Q: What does r2SCAN+rVV10 give for AlN₂P in P6̄m2 (using the AlBN₂ cell parameters)?
A: The calculated bandgap energy is 0.00 eV.

Task: estimate the DFT-PBE result for As₄Ca₄GaLi in Cm (+2.4% strain along [001], no Poisson relaxation).
Answer: energy relative to the unstrained structure 2.418 meV/atom and axial stress under uniaxial loading (tensile positive) 1.310 GPa

Q: What does RPBE give for orthorhombic tridymite (SiO2) in C2221 (remark: doubtful)?
A: The hole conductivity effective mass (directional harmonic mean) is 2.761 mₑ.

Task: estimate the MACE-MPA-0 (machine-learned potential) result for As₂In₄PSb in Pm.
Answer: E_form -0.19 eV atom⁻¹

Task: estimate the DFT-PBE result for Cl₂Ni in P4₂nm.
Answer: largest local spin magnetic moment μ_spin 1.270 μB
Experiment gives Cl2Ni (R-3m) an ordered moment of 2.11 μB (for Ni).

Task: estimate the DFT-PBE result for HgPb₆Se₈Zn in P2/m (remark: doubtful).
Answer: hole conductivity effective mass (directional harmonic mean) 0.500 mₑ

Task: estimate the DFT (LDA) result for α′-CoFe.
Answer: cell volume per atom 10.6 Å³ per atom
Experimentally, CoFe (Pm-3m) has a volume of 11.66 Å³/atom (diffraction).

Q: What does PBE+U give for SrMn2P2O8 in P-3?
A: The largest local spin magnetic moment μ_spin is 4.610 μB.

Q: What does DFT-PBE give for FeCo3 in Pm-3m (remark: doubtful)?
A: The Fermi velocity averaged over the Fermi surface is 3.125 10⁵ m/s.

Task: estimate the RPBE result for Cu4AlVO8 in P2/m.
Answer: magnetic moment 0.00 μB per atom

Q: What does DFT-HSE06 give for NSc in P6₃mc (using the InN cell parameters)?
A: The calculated minimum direct energy gap is 4.211 eV.
Experimentally, unstrained NSc (rock-salt, Fm-3m) has a smallest direct gap of 2.1 eV.

Task: estimate the PBE0 result for delafossite YCuO2 in R-3m (+1% uniaxial strain along [0001]).
Answer: calculated bandgap energy 4.73 eV
In the lab, unstrained YCuO2 (phase not stated) shows an optical gap of 3.5 eV.

Task: estimate the DFT (LDA) result for CdPbTe₂ in P3m1 (P = 2 GPa).
Answer: hole conductivity effective mass (directional harmonic mean) 0.362 mₑ

Q: What does DFT (LDA) give for MgO₂Zn in R3̄m?
A: The relative energy E_rel (reference: P4/mmm structure) is 4.41 meV/atom.

Q: What does DFT-PBE give for C₂HfNb in P4/mmm (biaxially strained by -1.6% in the (100) plane)?
A: The cell volume per atom is 11.6 Å³ per atom.

Q: What does DFT-PBEsol give for Mg2ZrTiO6 in P4/mmm (remark: doubtful)?
A: The hole conductivity effective mass (directional harmonic mean) is 1.632 mₑ.